We ran GGA-PBEsol on L12 Ni₃Pt and found that its mean atomic volume is 12 Å³/atom. We ran GGA-PBEsol on a 2D sheet of ordered MoSe₀.₅Te₁.₅ (+0.5% uniaxial strain in its plane, at right angles to a shortest lattice vector) and found that its computed smallest valence-to-conduction band gap at the same k-point is 1.226 eV. We ran DFT-LDA on MgO [P4₂/mnm] and found that its mean atomic volume is 12 Å³/atom. When MgO (Fm-3m) is measured, the volume is 9.34 Å³/atom (diffraction). When CdCl₂ [Pnnm] is calculated with AM05 (remark: doubtful: it includes the strain energy of another functional's geometry), the E_f is -1.0 eV atom⁻¹. Experiment gives CdCl2 (R-3m) a formation enthalpy of -391.5 kJ/mol (298 K). When LiNiGa4 [I4/mcm] is calculated with GGA-PBE, the E_f is -0.2 eV atom⁻¹. When a 2D sheet of SnGePCl is calculated with rev-vdW-DF2, the E_vac − E_VBM is 5.9 eV. When AuInGa₄Se₈ [F4̄3m] is calculated with r²SCAN, the density of states within about 0.4 eV of the Fermi energy is 0.040 states/eV per atom. When anatase-type ZrO₂ is calculated with GGA-PBEsol, the energy difference ΔE with respect to the fluorite structure is 3.46 meV atom⁻¹. When Os₄Hg₃Si₃ [C2/m] is calculated with GGA-PBEsol, the mean atomic volume is 17 Å³/atom. When Ti3VSi8 [Amm2] (-1.6% biaxial strain in the (001) plane) is calculated with r²SCAN, the density of states within about 0.4 eV of the Fermi energy is 0.330 states/eV per atom, the energy relative to the unstrained structure is 8.733 meV atom⁻¹ and the average in-plane stress (σxx + σyy)/2 (tensile > 0) is -6.471 GPa. We ran GGA-PBEsol on TiRuSb [F4̄3m] (on the lattice of TiNiSb) and found that its density of states within about 0.2 eV of the Fermi energy is 1.357 states/eV per atom, its average vF is 2.493 10⁵ m/s, its direction-averaged Drude plasma frequency is 4.087 eV and its direction-averaged resistivity scaling figure of merit (ρ0λ) is 8.496 10⁻¹⁶ Ω m². When fluorite-type CoSi₂ (+1% uniaxial strain along [111]) is calculated with r²SCAN, the lowest zone-center optical phonon frequency (negative if imaginary) is 332.8 1/cm. When InGa2ScN4 [P3m1] is calculated with r²SCAN (remark: doubtful: it includes the strain energy of another functional's geometry), the E_f is -0.7 eV atom⁻¹. We ran rSCAN on Ba₂SnTiO₆ [P4/mmm] (started as Pmmm) (remark: doubtful: it includes the strain energy of another functional's geometry) and found that its E_f is -2.9 eV atom⁻¹. We ran GFN1-xTB (tight binding) on ordered Ga₀.₅Al₀.₅P [P4̄m2] and found that its mean atomic volume is 22 Å³/atom. We ran GGA-PBEsol on a 2D sheet of ZrSnS₄ and found that its E_vac − E_VBM is 6.5 eV. We ran GGA-PBE on CdMnAsCl [R3m] (remark: not the ground state) and found that its E_f is -0.2 eV atom⁻¹. We ran LAK on Ta₂NbN₃ [P6̄] and found that its density of states within about 0.2 eV of the Fermi energy is 0.086 states/eV per atom. We ran DFT-LDA on In₂ScGa₂AlN₆ [Cm] (-0.5% uniaxial strain along [001]) and found that its hole effective mass mh* harmonically averaged over directions is 1.157 m_0. We ran vdW-DF-cx on Mn₂PtNi [Pmmm] and found that its computed energy gap is 0.0 eV. We ran EAM (force field) on L10 FePt [P4/mmm] and found that its lowest zone-center optical phonon frequency (negative if imaginary) is 160.9 1/cm. We ran WC on VZn₃ [Pm3̄m] (-4.5% biaxial strain in the (001) plane) and found that its lowest zone-center optical phonon frequency (negative if imaginary) is 180.6 1/cm. When ScGaO₃ [Pm3̄m] is calculated with GGA-PBEsol, the mean atomic volume is 13 Å³/atom. We ran GGA-PBEsol on Pb₂ZrSnO₆ [P4/mmm] (on the lattice of Pb2TiSnO6) and found that its average nearest-neighbor distance is 2.155 Å and its ⟨dNN⟩ (Zr site, 6-fold coordination) is 2.009 Å. We ran PET-OMat-S (machine-learned potential) on ordered W₀.₅Mo₀.₅N [P6₃/mmc] (-0.75% biaxial strain in the (0001) plane) and found that its mean atomic volume is 10 Å³/atom. When 3C-SiC [F4̄3m] is calculated with DFT-LDA (remark: without LO-TO splitting), the top zone-centre optical mode is 803 1/cm. Measurements on SiC (F-43m) find a highest zone-centre phonon of 797.5 cm⁻¹ (3C (zinc blende), 292 K, FTIR reflectance). We ran rev-vdW-DF2 on ScGe2SbTe5 [P3m1] (+1% uniaxial strain along [1-100], other dimensions held) and found that its average nearest-neighbor distance is 2.933 Å, its minimum distance from Sc to its nearest neighbors is 2.890 Å and its maximum distance from Sc to its first-shell neighbors is 3.040 Å. When YP [Fm-3m] is calculated with GGA-PBE, the compression modulus is 86 GPa. We ran MACE-MPA-0 (machine-learned potential) on CeNi4Pb [Cmmm] and found that its lowest zone-center optical phonon frequency (negative if imaginary) is 31.16 1/cm. When LaYRu₆Sn₄ [P6/mmm] is calculated with BLYP (remark: doubtful), the net magnetization is 0.2 Bohr magnetons per atom. When FeRh₂Pd [P4mm] is calculated with WC, the density of states within about 0.2 eV of the Fermi energy is 1.437 states/eV per atom, the average vF is 2.732 10⁵ m/s, the electron spin polarization in an energy window around EF is -5.03 % and the maximum local spin moment is 2.809 μ_B. When SiSe₂ [Ibam] (on the lattice of SiS2) is calculated with HSE06@PBE, the computed smallest valence-to-conduction band gap at the same k-point is 2.434 eV.